Computed values

When Ba3Sn2O7 (space group Cmmm, no. 65) (-1% biaxial strain parallel to (001)) is calculated with r2SCAN (remark: without LO-TO splitting), the highest Γ-point phonon frequency is 675 cm⁻¹.
We ran r²SCAN+D3(BJ) on Bi3AsSe6 (space group R3m, no. 160) and found that its atomic volume is 27.4 Å^3/atom.
When Fr2BaSrF6 (space group Fm-3m, no. 225) is calculated with WC (remark: doubtful: it includes the strain energy of another functional's geometry), the mixing energy relative to FrSrF3 and FrBaF3 in the Pm-3m structure is -0.647 meV atom⁻¹.
We ran HSE06 on SrCu2S2 (space group I4/mmm, no. 139) and found that its unit-cell parameter a is 3.801 Å, its cell parameter along the c axis is 12.55 Å, its calculated density is 5.108 g/cm³ and its mean nearest-neighbour (NN) spacing is 2.559 Å.
When Cd2ZnSTe2 (space group I-4m2, no. 119) is calculated with Stillinger-Weber (force field), the atomic volume is 28.9 Å^3/atom.
When Fe2Rh6Al3Ga (space group I4mm, no. 107) is calculated with HSE06, the calculated band gap is 0.00 eV.
We ran HSE06 on HfZrZnIn (space group I4/mmm, no. 139) (at 15 GPa) (remark: without LO-TO splitting) and found that its highest Γ-point phonon frequency is 244 cm⁻¹.
When ZnO (P63mc) is measured, the volume is 11.90 Å³/atom (293 K, diffraction). When wurtzite zinc(II) oxide is calculated with HISS, the atomic volume is 11.7 Å^3/atom.
We ran r2SCAN on Li5Pd (space group P-62m, no. 189) and found that its electronic DOS in a window of about ±0.2 eV centered on the Fermi energy is 0.313 states/eV per atom.
We ran N12-SX on As4S3O (space group P1) (+1.5% biaxial strain in the (001) plane) and found that its calculated lowest direct band-gap energy E_dir is 1.267 eV.
When Cs2SN2 (space group R-3m, no. 166) is calculated with PET-MAD-S 1.6+D3(BJ) (machine-learned potential), the Voigt–Reuss–Hill shear modulus is 9.44 GPa, the E_VRH is 23.76 GPa, the elastic stiffness c11 is 29.89 GPa, the elastic stiffness c12 is 10.47 GPa, the elastic stiffness c13 is 7.84 GPa and the elastic stiffness c33 is 35.42 GPa.
When Al4Ga2SbAs5 (space group R3, no. 146) is calculated with PBEsol (remark: doubtful), the average ε∞ is 11.37 and the directionally averaged long-wavelength refractive index is 3.373.
When Sr2AgP (space group R-3m, no. 166) is calculated with PBEsol (remark: doubtful: two programs disagree under PBEsol), the hole effective mass mh* harmonically averaged over directions is 2.224 mₑ.
When Lu2BiTe (space group C2/m, no. 12) is calculated with r²SCAN+D3(BJ)-ATM, the calculated band gap is 0.00 eV.
When ScAl3N4 (space group Amm2) (-0.8% uniaxial strain along [010]) is calculated with PET-OMAD-S (machine-learned potential), the atomic volume is 11.4 Å^3/atom.
We ran HSE06 on AgNiP (space group P-6m2, no. 187) and found that its electronic DOS in a window of about ±0.2 eV centered on the Fermi energy is 0.480 states/eV per atom and its mean Fermi velocity ⟨vF⟩ is 5.766 10⁵ m/s.
When ZrGa2 (space group P6/mmm, no. 191) (+1.5% shear deformation between [0001] and [11-20]) is calculated with r2SCAN, the electronic DOS in a window of about ±0.2 eV centered on the Fermi energy is 0.168 states/eV per atom, the E_strained − E_unstrained is 1.044 meV atom⁻¹ and the tangential stress is 1.260 GPa.
When Cs2PbClI3Br2 (space group Fmm2, no. 42) is calculated with HISS+SOC, the calculated band gap is 0.45 eV.
We ran TASK on HfSn3SSe7 (space group P3m1, no. 156) ((0001) in-plane biaxial strain of +2.4%, no out-of-plane cell relaxation) and found that its calculated band gap is 1.26 eV.
When AgLiHgSiSe4 (space group I-4, no. 82) is calculated with r2SCAN (remark: without LO-TO splitting), the highest Γ-point phonon frequency is 421 cm⁻¹.
We ran PBEsol on HfMoNi6 (space group P-6m2, no. 187) and found that its lowest ω_opt(Γ) (< 0 if imaginary) is 107.3 cm⁻¹, its phonon-limited basal-plane resistivity at room temperature is 24.62 μΩ cm, its phonon resistivity ρph parallel to c at room temperature is 41.45 μΩ cm, its total EPC strength λ is 0.325 and its electron mean free path at room temperature is 6.453 nm.
When CdLa3O (space group Pm-3m, no. 221) (ε = +2% along [110], all other strain components zero) is calculated with OFR2 (remark: doubtful), the electronic DOS in a window of about ±0.2 eV centered on the Fermi energy is 0.670 states/eV per atom.
When Sr2CN2F2 (space group P-3m1) is calculated with r2SCAN, the lowest ω_opt(Γ) (< 0 if imaginary) is 69.76 cm⁻¹.
We ran HISS on Ag2SnSTe2 (space group Cmc2_1, no. 36) and found that its calculated band gap is 0.87 eV.